Formula	Space group	Functional	Result	experimental value
LiInO2	I41/amd	DFT-HSE06	computed minimum vertical gap between the valence and conduction bands 4.15 eV; computed energy gap including spin-orbit interaction 3.40 eV; density ρ 5.84 g/cc; ΔE vs. competing phases -35 meV atom⁻¹	band gap = 4.0 eV (tetragonal, powder, UV-vis diffuse reflectance)
PbMgGa$_2$O$_4$(OH)$_4$	Pm	HSE06+D3	computed minimum vertical gap between the valence and conduction bands 3.34 eV; density ρ 5.86 g/cc	-
Ba2BiAlSeS4	Pnma	DFT-HSE06	computed minimum vertical gap between the valence and conduction bands 3.20 eV; computed energy gap including spin-orbit interaction 2.69 eV	-
CaY(BO3)(CO3)	P2/c	DFT-HSE06	computed minimum vertical gap between the valence and conduction bands 6.53 eV	-
C$_3$AsN$_3$F$_8$	C2/c	HSE06+D3	computed minimum vertical gap between the valence and conduction bands 6.27 eV; computed energy gap including spin-orbit interaction 6.27 eV; density ρ 2.51 g/cc; ΔE vs. competing phases 139 meV atom⁻¹	-
W$_4$SbAs$_2$Se$_8$	P$\bar{1}$	DFT-HSE06	computed minimum vertical gap between the valence and conduction bands 1.54 eV; computed energy gap including spin-orbit interaction 1.08 eV	-
Na2GeSiS4	Pmn21	DFT-HSE06	computed minimum vertical gap between the valence and conduction bands 3.16 eV; computed energy gap including spin-orbit interaction 2.98 eV; density ρ 2.36 g/cc; ΔE vs. competing phases 61 meV atom⁻¹	-
InB$_4$O$_6$	R$\bar{3}$	DFT-r2SCAN	computed minimum vertical gap between the valence and conduction bands 2.92 eV	-